DFT results

NiPtGe<sub>2</sub> [Pmc2<sub>1</sub>] / GGA-PBE / cell volume per atom 15.3 Å^3/atom
In3GaN4 [Cm] / GGA-PBEsol / cell volume per atom 14.4 Å^3/atom
BiSbTe<sub>3</sub> [C2/m] / PBE+D3(BJ) / cell volume per atom 32.6 Å^3/atom
Hf<sub>2</sub>LaNaO<sub>6</sub> [I-42m] / MACE-MPA-0 (machine-learned potential) / cell volume per atom 13.5 Å^3/atom
In<sub>4</sub>AsPO<sub>10</sub> [P1] / MACE-MPA-0 (machine-learned potential) / cell volume per atom 13.6 Å^3/atom
GaAlSb<sub>2</sub> [P-4m2] / PET-MAD-S 1.6 (machine-learned potential) / cell volume per atom 29.3 Å^3/atom
perovskite SnCdO<sub>3</sub> / MACE-MPA-0 (machine-learned potential) / cell volume per atom 12.5 Å^3/atom
CdAg<sub>2</sub> [P6<sub>3</sub>/mmc] / PET-OMat-S (machine-learned potential) / cell volume per atom 20.2 Å^3/atom
Cd4Mg3ZnSe3Te5 [Pm] / r²SCAN / cell volume per atom 31.1 Å^3/atom
Mo<sub>6</sub>Li<sub>2</sub>P<sub>3</sub>Cl<sub>3</sub> [Pm] / PET-MAD-S 1.6+D3(BJ) (machine-learned potential) / cell volume per atom 18.9 Å^3/atom
SiO2 [R32] / GGA-PBE / cell volume per atom 16.4 Å^3/atom [experiment: SiO2 (P3221): volume 12.58 Å³/atom (298 K, diffraction)]
Zn<sub>3</sub>CdS<sub>2</sub>Se<sub>2</sub> [Cmm2] / PET-OMat-S (machine-learned potential) / cell volume per atom 23.3 Å^3/atom
Li<sub>18</sub>Si<sub>5</sub>Ge<sub>3</sub> [P3m1] / PET-OMat-S (machine-learned potential) / cell volume per atom 15.1 Å^3/atom
PbZnO2 [P3121] / GGA-PBE / cell volume per atom 16.2 Å^3/atom
SnGe [P63/mmc] / GGA-PBE / cell volume per atom 25.0 Å^3/atom
A-type La<sub>2</sub>O<sub>3</sub> / SevenNet-l3i5 (machine-learned potential) / cell volume per atom 16.6 Å^3/atom [experiment: La2O3 (Ia-3): volume 18.62 Å³/atom (diffraction)]